PBE predicts that PtCuAl$_3$ in P3m1, no. 156 has a bulk modulus K of 124 GPa. PET-MAD-S 1.6 (machine-learned potential) gives roquesite (copper indium disulfide) an average volume per atom of 21 Å³/atom. When CuInS2 (I-42d) is measured, the volume is 21.04 Å³/atom (diffraction). GFN1-xTB (tight binding) predicts that In$_2$Ga$_3$P$_4$As in Imm2, no. 44 has a G$_H$ of 32.67 GPa and a Hill Young's modulus E$_H$ of 84.84 GPa. PBE gives GeCO$_4$ in C2, no. 5 a hole effective mass (harmonic mean over directions) of 3.989 m₀. PET-MAD-S 1.6 (machine-learned potential) gives fluorite-type CoSi2 in Fm-3m (-3% uniaxial strain along [111]) an average volume per atom of 12 Å³/atom. Measurements on unstrained CoSi2 (Fm-3m) find a volume of 12.87 Å³/atom (diffraction). PBE gives AgAl$_3$ in Cmmm, no. 65 (uniaxially strained by +0.8% along [010]) an electronic density of states near the Fermi level (within about 0.2 eV) of 0.354 states/eV per atom. PBEsol gives NbInS$_2$ in P$\bar{6}$m2, no. 187 an enthalpy of formation of -1.0 eV atom⁻¹. PBEsol+D3 predicts that rock-salt aluminium nitride (uniaxially strained by -1% along [111]) has a calculated electronic band gap of 4.5 eV. Experimentally, unstrained AlN (2H, P63mc) has a band gap of 6.2 eV (direct). r2SCAN gives Ag$_3$Cu$_2$NiSn$_2$ in R3m, no. 160 an electronic density of states near the Fermi level (within about 0.2 eV) of 0.347 states/eV per atom. PBE predicts that Sc$_2$AlGa$_3$N$_6$ in Cm, no. 8 (1.5 GPa) has a calculated electronic band gap of 2.0 eV. PBEsol gives KLaO$_2$ in R$\bar{3}$m, no. 166 an effective mass of electrons of 0.83 m₀. PBE predicts that LaSiGeTaO8 in I-4m2 (+0.75% biaxial strain in the (100) plane) (remark: doubtful) has an effective mass of electrons of 2.28 m₀.